DFT results

HSE06 hybrid DFT gives In4GeS4 (Pa-3) a volume of 26 Å³ per atom. When it is measured, the volume is 24.75 Å³/atom (diffraction).
PBE0 gives Pb8Ge7WF48 (P-1, no. 2) a volume of 16 Å³ per atom.
r2SCAN meta-GGA gives ordered Mg0.5Hg0.5O (R-3m, no. 166) a volume of 13 Å³ per atom.
r²SCANh predicts that Ba12Sr4Ti15SnO48 (R3m, no. 160) has a volume of 13 Å³ per atom.
vdW-DF3-opt2 gives 2H-molybdenum(IV) selenide (P6_3/mmc, no. 194) a volume of 21 Å³ per atom.
r2SCAN meta-GGA gives dysprosium nickel borocarbide (I4/mmm, no. 139) a volume of 11 Å³ per atom.
r2SCAN meta-GGA gives Zn24Ga24PO24N23 (Cm, no. 8) a volume of 12 Å³ per atom.
r2SCAN meta-GGA gives Ce4Sb3 (I-43d) a volume of 32 Å³ per atom.
r²SCAN+rVV10 predicts that PbOsO3 (Fd-3m, no. 227) has a volume of 14 Å³ per atom.
HSE06 hybrid DFT predicts that M-samarium orthotantalate has a volume of 13 Å³ per atom.
r2SCAN meta-GGA predicts that Ag2BiO3 (Pnn2, no. 34) has a volume of 15 Å³ per atom. Measurements on it find a volume of 15.10 Å³/atom (diffraction).
r2SCAN meta-GGA predicts that Ti3SnO7 (P21/m) has a volume of 12 Å³ per atom.
r2SCAN meta-GGA gives InGaSe3 (P6_1, no. 169) a volume of 27 Å³ per atom.
r2SCAN meta-GGA gives YZn3P3 (P63/mmc) a volume of 19 Å³ per atom.
r2SCAN meta-GGA predicts that Ag8Mg3PtGa4F28 (P1, no. 1) has a volume of 13 Å³ per atom.
r2SCAN meta-GGA predicts that Ti5VRh6 (P4/mmm, no. 123) has a volume of 15 Å³ per atom.